Formula & Symmetry & System & Theory & Remark & Result & lab value \\
\hline
scandium indium sulfide (ScInS$_2$) & R$\bar{3}$m & - & r²SCAN & - & mass fraction released as S in the first step 7.2 % & - \\
MnNiAs & P-62m & - & r²SCAN & - & crystal density 7.63 g/cm^3; energy relative to competing phases 18 meV atom⁻¹; E$_{coh}$ 3.98 eV atom⁻¹; electronic DOS g(E$_F$) 0.37 per eV per atom & - \\
TiMo intermetallic & Pm$\bar{3}$m & - & r2SCAN+rVV10 & - & crystal density 7.68 g/cm^3; E$_{coh}$ 5.46 eV atom⁻¹; electronic DOS g(E$_F$) 1.79 per eV per atom & - \\
gallium titanium oxide (Ga$_2$TiO$_5$) & Cmcm & - & PBE & - & atomic volume 11.5 Å^3/atom & - \\
lutetium copper iron oxide (LuCuFeO$_4$) & Cm & - & r2SCAN+U & - & atomic volume 12.0 Å^3/atom & - \\
mercury rhodium oxide (HgRh$_2$O$_4$) & Fd$\bar{3}$m & - & r²SCAN & - & formation energy -0.79 eV atom⁻¹ & - \\
HfWOs & Cmmm & - & PBE & - & atomic volume 16.9 Å^3/atom & - \\
calcium tantalum oxide (CaTaO$_3$) & Pnma & - & r²SCAN & - & formation energy -3.08 eV atom⁻¹ & - \\
Ba$_2$PdCu$_3$ intermetallic & P6/mmm & - & r²SCAN & - & total magnetic moment per atom 0.00 Bohr magnetons per atom & - \\
α-PbO2-type manganese(II) fluoride & - & - & r²SCAN & - & max. atomic moment 4.20 μB; magnetisation μ$_{0M}$ 0.00 T; energy of the lowest non-ferromagnetic order relative to the ferromagnetic state -32 meV per magnetic atom & MnF2 (rutile, P42/mnm): ordered moment 5 μB (for Mn) \\
strontium lutetium aluminum oxide (SrLu$_2$Al$_2$O$_7$) & Cmcm & - & r2SCANh & - & total magnetic moment per atom 0.00 Bohr magnetons per atom & - \\
chromium(II,III) fluoride (Cr$_2$F$_5$) & C2/c & - & r²SCAN & - & max. atomic moment 3.03 μB; magnetisation μ$_{0M}$ 0.00 T; energy of the lowest non-ferromagnetic order relative to the ferromagnetic state -12 meV per magnetic atom & ordered moment 2.66 μB (for Cr, 2 K, neutron powder diffraction) \\
rubidium tetrabromopalladate (Rb$_2$PdBr$_4$) & P4/mmm & - & r2SCAN+rVV10 & - & total magnetic moment per atom 0.00 Bohr magnetons per atom & - \\
beryllium aluminum carbide (Be$_3$Al$_2$C$_3$) & P6$_3$mc & - & PBE & - & total magnetic moment per atom 0.00 Bohr magnetons per atom & - \\
barium bromoiodide (BaIBr) & Pnma & - & an optimally tuned hybrid (PBE-based, with a spin-orbit correction) & - & theoretical E$_g$^dir − E$_g$ (optimally tuned hybrid) 0.00 eV & - \\
barium thorium hafnium oxide (Ba$_2$ThHfO$_6$) & I4/m & - & r²SCAN & - & formation energy -3.63 eV atom⁻¹ & - \\
CoMnO3(OH) & Pm & - & r2SCAN+U & - & elastic shear modulus 140 GPa; Young's modulus 339 GPa & - \\
potassium hexaiodoplatinate (K$_2$PtI$_6$) & P4/mnc & - & PBE & - & theoretical direct band gap 0.91 eV & band gap 1.36 eV (powder) \\
LuZr2Co & Cmcm & - & PBEsol & - & theoretical energy gap 0.00 eV & - \\
Ti$_3$S$_2$Br$_4$ & Cm & - & r²SCAN & - & crystal density 3.90 g/cm^3; energy relative to competing phases 83 meV atom⁻¹; E$_{coh}$ 4.26 eV atom⁻¹ & - \\
barium chromium nitride (Ba$_3$Cr$_3$N$_8$) & P3m1 & - & r²SCAN & - & max. atomic moment 1.67 μB; magnetisation μ$_{0M}$ 0.00 T; magnitude of the spin polarization at the Fermi level 100 %; energy of the lowest non-ferromagnetic order relative to the ferromagnetic state 35 meV per magnetic atom & - \\
LuLa$_3$O$_4$Br$_4$ & P4mm & - & HSE06 & - & theoretical energy gap 5.23 eV & - \\
Li2O & Fm-3m & - & PBEsol & - & atomic volume 8.0 Å^3/atom & volume 8.19 Å³/atom (diffraction) \\
MnNiSn & F-43m & - & r2SCAN+rVV10 & - & atomic volume 16.9 Å^3/atom & - \\
CoLiP$_2$O$_7$ & C2 & - & r2SCAN+U & - & formation energy -2.21 eV atom⁻¹ & - \\
Sr2SnGeO6 & R-3 & - & HSE06 & - & theoretical energy gap 3.02 eV & - \\
perovskite rubidium manganese fluoride & Pm$\bar{3}$m & start: HSE06 & G0W0@HSE06 & - & QP energy gap E$_g$ from HSE06-based G0W0 7.83 eV; smallest same-spin direct gap from G0W0 on top of HSE06 7.87 eV; exchange splitting of the conduction band minimum from G0W0 on top of HSE06 0.00 eV; energy separation between spin-up and spin-down valence band maxima from one-shot GW on HSE06 0.00 eV & - \\
calcium nickel beryllium phosphide (Ca$_3$Ni$_2$Be$_2$P$_4$) & P$\bar{3}$m1 & - & r²SCAN & - & bulk modulus B$_0$ 91 GPa & - \\
manganese iron oxide (MnFeO$_2$) & C2/m & gap: own, wavelength: 589, thickness: 500 & r2SCAN+U with independent particles and r2SCAN+U's gap, where absorption reaches 1 per μm & by direct transitions alone, 1.46 eV above the indirect gap & absorption onset (α = 1 μm⁻¹) 3.10 eV & - \\
LuZnGa intermetallic & P6$_3$mc & - & r²SCAN & - & elastic shear modulus 69.8 GPa; Young's modulus 165 GPa & - \\
actinium chloride (AcCl$_3$) & P6$_3$/m & - & G0W0@r2SCAN, before the exciton & - & theoretical E$_g$ (G0W0, no excitonic correction) 7.73 eV & - \\
tungsten beryllium carbide (W$_2$Be$_{10}$C$_7$) & P$\bar{3}$m1 & - & r2SCAN+rVV10 & - & crystal density 6.27 g/cm^3; E$_{coh}$ 5.93 eV atom⁻¹; electronic DOS g(E$_F$) 0.097 per eV per atom & - \\